DFT results

BEEF-vdW predicts that monoclinic S7 Se1 Ta3 W1 in Cm, no. 8 has a density of states within about 0.4 eV of the Fermi energy of 0.514 states/eV per atom.
GGA-PBEsol gives BaCo2F6 in P-31m a net spin moment of 0.67 Bohr magnetons per atom.
r²SCAN gives a (110)-oriented tetragonal Ir4 Ni1 Rh5 surface in P4/mmm, no. 123 (d$_{slab}$ = 5.7 Å) a net spin moment of 0.12 Bohr magnetons per atom.
vdW-DF gives tetragonal Mg4 Pt2 Y1 in P4$_2$/mnm, no. 136 a density of states within about 0.4 eV of the Fermi energy of 0.520 states/eV per atom.
GGA-PBEsol gives a (100)-cut slab of Al1 Ga2 Ta1 (thickness ≈ 11 Å, indexed as {110} in the underlying tetragonal cell, In substituted for the outermost Al) a density of states within about 0.2 eV of the Fermi energy of 0.431 states/eV per atom.
r²SCAN gives a substitutional Sb impurity at the Sn site (Sb$_{Sn}$) (site 2 of 5) in monoclinic Ge7 Sn5 in Cm, no. 8 (substituted fraction x = 1/10) a density of states within about 0.4 eV of the Fermi energy of 0.196 states/eV per atom.
SevenNet-0 (machine-learned potential) predicts that a substitutional Nb impurity at the Rh site (Nb$_{Rh}$) in L12 TaRh$_3$ (substituted fraction x = 1/24) has an energy of substitution of 0.60 eV.
GGA-PBEsol predicts that hexagonal Co3 Ru1 Sn6 Zr6 in P$\bar{6}$, no. 174 has an average volume per atom of 18.8 Å³/atom.
PET-MAD-S 1.6 (machine-learned potential) predicts that a substitutional Ga impurity at the Ge site (Ga$_{Ge}$) (site 8 of 9) in rhombohedral C1 Ge9 in R3m, no. 160 (substituted fraction x = 1/36) has an energy of substitution of -0.05 eV.
rVV10 gives TaWReS6 in Cm (remark: without LO-TO splitting) a highest phonon wavenumber at q = 0 (without LO–TO splitting) of 404 cm^-1.
optB88-vdW gives a (110)-oriented tetragonal C1 N1 Zr4 surface in I4$_1$md, no. 109 (d$_{slab}$ = 8.1 Å) an electron work function of 3.19 eV.
r²SCAN gives a substitutional H impurity at the O site (H$_{O}$) in rhombohedral F3 O3 Rb3 W1 in R3, no. 146 (substituted fraction x = 1/9) (remark: doubtful: two programs disagree under PBEsol) a highest spin moment of any atom of 0.397 μB.
r²SCAN predicts that Ir4Cu in I4/m has a density of states within about 0.4 eV of the Fermi energy of 0.877 states/eV per atom.
r²SCAN gives a (010)-oriented monoclinic Ir5 Mo1 surface in C2/m, no. 12 (d$_{slab}$ = 3.8 Å) a surface formation energy of 3.20 J/m².
HSEsol predicts that a (010)-oriented orthorhombic Pd3 Sb2 surface in Ibam, no. 72 (d$_{slab}$ = 21.7 Å) has a calculated energy band gap of 0.00 eV.
BLYP predicts that rhombohedral Al6 Nb1 Pt2 W3 in R3m, no. 160 has a density of states within about 0.4 eV of the Fermi energy of 0.370 states/eV per atom.
DD-RSH-CAM predicts that a neutral W vacancy defect (v$_{W}$) in orthorhombic S1 Se1 W1 in Pnnm, no. 58 (supercell size: 24 atoms) has a calculated largest energy gap near the Fermi level of 0.311 eV and a calculated ε(lowest unoccupied) − ε(highest occupied) of 0.311 eV. In experiments on S1 Se1 W1 (P3m1), the optical gap is 1.9 eV (film, 1 layer, 0 K, photoluminescence).
r²SCAN predicts that a substitutional C impurity at the N site (C$_{N}$) (next to 2 Mg, 3 Nb and 1 Sc) in monoclinic Mg1 N4 Nb2 Sc1 in P2/m, no. 10 (substituted fraction x = 1/16) (remark: doubtful: the cells may differ in a second way, such as a distortion that only some of them made, so their differences needn't come from the stated change) has an energy of substitution of 1.53 eV.
PET-OMat-S+D3(BJ) (machine-learned potential) predicts that Be substituting for Si in stannite Cu2ZnSiTe4 in I-42m (1 in 5) has an energy of substitution of -0.44 eV.
r²SCAN predicts that a neutral Nb vacancy in Ca2AlNbO6 in P21/c (40-atom cell) has a calculated largest energy gap near the Fermi level of 2.538 eV and a calculated ε(lowest unoccupied) − ε(highest occupied) of 0.000 eV.
SOGGA predicts that a (110)-oriented tetragonal Ir4 Nb3 Zn1 surface in P4/mmm, no. 123 (d$_{slab}$ = 10.1 Å) has a density of states within about 0.2 eV of the Fermi energy of 0.928 states/eV per atom.
r²SCAN predicts that a substitutional Li impurity at the Si site (Li$_{Si}$) in tetragonal Ba3 O5 Si1 in I4/mcm, no. 140 (substituted fraction x = 1/4) has a net spin magnetisation per cell of 3 μB and a highest spin moment of any atom of 0.459 μB.
r²SCAN+SOC predicts that a (101)-oriented tetragonal Al4 Rh5 Zr1 surface in P4/mmm, no. 123 (d$_{slab}$ = 8.7 Å) has an electron work function of 3.86 eV.
r²SCAN gives a neutral N vacancy defect (v$_{N}$) in tetragonal C1 N4 Sc5 in I4/m, no. 87 (30-atom supercell, referenced to the pure elements) (remark: doubtful) an E$_{form}$ of 1.93 eV.